Calculated properties

15R-SiC (R3m), +0.8% biaxial strain in the (11-20) plane by vdW-DF-C09 -> cell volume per atom 10.7 Å³/atom; vs experimental value: unstrained SiC (P3m1): volume 10.34 Å³/atom (diffraction)